We ran r2SCAN on MgNiP (space group P6₃/mmc) and found that its formation energy per atom is -0.60 eV/atom.
When CrTi₂O₆ (space group C2/m) is calculated with r2SCAN+U, the formation energy per atom is -2.85 eV/atom.
We ran HSE06 on beryllium silicon nitride (space group Cm) and found that its volume is 8.3 A^3/atom. Experiment gives BeSiN2 (Pna21) a volume of 8.36 Å³/atom (diffraction).
We ran r2SCANh on LiBeSb (space group P6₃mc) and found that its magnetic moment is 0.00 μB/atom.
We ran r2SCAN on Cs₂InH₃ (space group P6₃mc) and found that its theoretical smallest valence-to-conduction band separation at the same k-point is 2.20 eV.
We ran r2SCAN+rVV10 on Cs₂TiS₃ (space group Cmcm) and found that its formation energy per atom is -1.56 eV/atom.
When SrI₂·H₂O (space group Pnma) is calculated with r2SCAN+rVV10, the formation energy per atom is -1.56 eV/atom. In the lab, it shows a formation enthalpy of -212.2 kcal/mol for SrI2(H2O)1 (single crystal, 298 K).
When Y₃Co₇Ni₂ (space group R3m) is calculated with r2SCAN, the volume is 14.5 A^3/atom.